Calculated properties

compound, space group, system, functional, remark, result, experimental value
BiHgBaH, P4/nmm, -, PBEsol+D3(BJ), -, density of states within about 0.2 eV of the Fermi level 0.184 states/eV per atom, -
NiRuMo2, P4/mmm, -, r2SCAN+rVV10, -, "resistivity times mean free path, ρλ (in the basal plane) 7.534 10⁻¹⁶ Ω m²; resistivity times mean free path, ρλ (along c) 7.208 10⁻¹⁶ Ω m²", -
beryllium peroxide, Pa-3, -, DFT-PBEsol, -, lowest optical phonon at the zone centre (negative if imaginary) 375.0 cm⁻¹; mean electronic relative permittivity 3.839; long-wavelength refractive index (mean over directions) 1.959; birefringence (extraordinary less ordinary index) 0.000, -
GaPtBa2, R3m, -, DFT-PBEsol, -, density of states within about 0.2 eV of the Fermi level 1.016 states/eV per atom; shear modulus (Hill average) 6.64 GPa; Young's modulus (Hill average) 17.73 GPa; elastic constant C11 50.37 GPa; elastic constant C12 28.66 GPa; elastic constant C13 6.36 GPa, -
Au3CaB, P-6m2, -, DFT-r2SCAN, -, volume 17.9 Å³/atom, -
SnZr5, Cmmm, -, DFT-PBEsol, -, volume 21.8 Å³/atom, -
TaW2Si6, Fmmm, -, DFT-r2SCAN, -, electron-phonon coupling constant λ 0.233; electrons' mean free path at 300 K 12.74 nm, -
In3YO6, R3, -, MACE-MPA-0 (machine-learned potential), -, volume 13.7 Å³/atom, -
ordered AlP0.4As0.4Sb0.2, R3m, -, HISS, -, computed smallest direct gap 1.896 eV; hole mass (harmonic mean over directions) 0.290 m_e, -
KGaGeS4, I-4, on the lattice of KGaSnS4, DFT-HSE06, without LO-TO splitting, top optical phonon 376 cm-1, -
Bi2Sr2S7, Imma, -, DFT-PBEsol, -, energy of formation -0.79 eV/atom, -
chalcostibite CuSbS2, Pnma, -, DFT-r2SCAN, without LO-TO splitting, top optical phonon 341 cm-1, "CuSbS2 (orthorhombic chalcostibite, Pnma): highest zone-centre phonon 332 cm⁻¹ (film, Raman spectroscopy)"
GaZn2Zr, P4/mmm, -, RPA@r2SCAN, -, energy of formation -0.46 eV/atom, -
YCaC4, Cmmm, uniaxially strained by +1% along [001], DFT (LDA), -, density of states within about 0.2 eV of the Fermi level 0.161 states/eV per atom, -
ordered Sc0.25In0.5Al0.25N, R3m, -, DFT-PBEsol, -, static permittivity 34.5, -
HfSiC2, P63mc, at 7.5 GPa, DFT-r2SCAN, -, change in volume -3.880 %, -
kesterite CZGeS, I-4, biaxially strained by +1% in the (100) plane, PET-OMAD-S+D3(BJ) (machine-learned potential), -, lowest optical phonon at the zone centre (negative if imaginary) 72.25 cm⁻¹, -
Rb4HCl3, Cmmm, pressurized to 6 GPa, DFT-HSE06, -, computed band gap 5.27 eV, -
Au6PdCd, I4/mmm, pressurized to 2 GPa, DFT-HSE06, -, computed band gap 0.00 eV, -
beta-molybdenum diboride, R-3m, pressurized to 10 GPa, DFT-r2SCAN, -, lowest optical phonon at the zone centre (negative if imaginary) 201.1 cm⁻¹, -
AuScF4, P4/mmm, -, rev-vdW-DF2, doubtful, hole mass (harmonic mean over directions) 3.993 m_e, -
Ti4Pd3PtGe4, P-43m, -, DFT-HSE06, -, energy of mixing from TiPtGe and TiPdGe in the F-43m structure 1.315 meV/atom, -
calcium fluorotitanate, Fm-3m, -, r2SCAN+rVV10+SOC, -, energy of formation -3.93 eV/atom, -
ordered GaSb0.875P0.125, F-43m, -, DFT-r2SCAN, -, mean lattice thermal conductivity at 300 K 21.24 W/(m K); mean lattice thermal conductivity at 300 K with a single isotope of each element 21.69 W/(m K), -